1. stishovite (SiO2) [P42/mnm]: DFT (PBEsol) average volume per atom 7.9 Å³ per atom; vs experiment: volume = 7.77 Å³/atom (300 K, diffraction)
2. O1 Rb6 Te2 [P-3m1]: SevenNet-l3i5 (machine-learned potential) average volume per atom 38.5 Å³ per atom
3. ordered Sr0.25Ca0.75Se [Pm-3m]: PET-OMAD-S (machine-learned potential) average volume per atom 26.5 Å³ per atom
4. intermetallic IrCuAl2 [P4/mmm]: PET-OMAD-S (machine-learned potential) average volume per atom 13.1 Å³ per atom
5. ordered Mg0.5Hg0.5Te [P3m1], at 2 GPa: WC average volume per atom 32.5 Å³ per atom
6. Y2IrSi (yttrium iridium silicide) [Amm2], +2% strain applied along the [001] axis: HISS average volume per atom 22.1 Å³ per atom
7. WMoN [P4/nmm]: SevenNet-0 (machine-learned potential) average volume per atom 12.4 Å³ per atom
8. ScLiTe2 (scandium lithium telluride) [R3m]: DFT (r2SCAN) average volume per atom 28.8 Å³ per atom
9. antiperovskite Mg3NSb, at 4 GPa: DFT (r2SCAN) average volume per atom 15.7 Å³ per atom
10. Zn3CdSSe2Te [P1], -0.8% uniaxial strain along [001]: Stillinger-Weber (force field) average volume per atom 24.6 Å³ per atom
11. intermetallic MoNi5 [Cmmm]: hybrid DFT (HSE06) average volume per atom 11.2 Å³ per atom
12. intermetallic Nb2Ta [C2/m]: TM average volume per atom 17.8 Å³ per atom
13. famatinite In0.25Ga0.75As: hybrid DFT (HSE06) average volume per atom 24.2 Å³ per atom
14. ScGaAu2O6 (scandium gallium gold oxide) [P2/m]: DFT (r2SCAN) average volume per atom 12.2 Å³ per atom
15. intermetallic Zr3Co6Al2In [Immm]: PET-OMat-S (machine-learned potential) average volume per atom 14.4 Å³ per atom
16. Sr2Ag2PAs [P-6m2], at 2 GPa: r2SCAN0 average volume per atom 23.2 Å³ per atom
17. As1 Ga1 In5 P1 Sb4 [Cm], +0.5% strain applied along the [100] axis: DFT (PBEsol) average volume per atom 30.9 Å³ per atom
18. CaZnAl6 [P4/mmm]: MACE-MPA-0 (machine-learned potential) average volume per atom 19.7 Å³ per atom
19. Mg2Zr2Li [I4/mmm]: DFT (PBEsol) average volume per atom 20.5 Å³ per atom
20. Nb5VSn2 [P-4m2]: PET-OMAD-S (machine-learned potential) average volume per atom 17.7 Å³ per atom
21. As2 Ga3 N1 [Imm2]: DFT (PBEsol) average volume per atom 18.2 Å³ per atom
22. intermetallic W3Fe [R-3m]: SOGGA average volume per atom 14.5 Å³ per atom
23. As6 In7 N1 [R3]: GFN1-xTB (tight binding) average volume per atom 25.7 Å³ per atom
24. Sr2CuO3 [Immm]: CHGNet 0.3.0 (machine-learned potential) average volume per atom 14.9 Å³ per atom; vs experiment: volume = 14.54 Å³/atom (diffraction)
25. Ag5BiF8 (silver bismuth fluoride) [C2/m]: DFT (r2SCAN) average volume per atom 16.2 Å³ per atom
26. ordered Mg0.75Hg0.25Te [P-43m]: DFT (r2SCAN) average volume per atom 34.2 Å³ per atom
27. Cd1 Ge1 Se4 Zn1 [I-4]: DFT (r2SCAN) average volume per atom 26.6 Å³ per atom
28. Ba2 F2 Fe2 O1 Se2 [I4/mmm]: SevenNet-l3i5 (machine-learned potential) average volume per atom 20.2 Å³ per atom; vs experiment: volume = 19.08 Å³/atom (293 K, diffraction)
29. PdGaO2 (palladium gallium oxide) [R-3m]: hybrid DFT (HSE06) average volume per atom 11.3 Å³ per atom
30. Ba2GeSiN4 [I-4]: DFT (PBEsol) average volume per atom 14.8 Å³ per atom
31. Sn3C [P-3m1]: PET-OMAD-S (machine-learned potential) average volume per atom 22.9 Å³ per atom
32. intermetallic CoCuGa2 [I-4m2]: HSE12s average volume per atom 12.5 Å³ per atom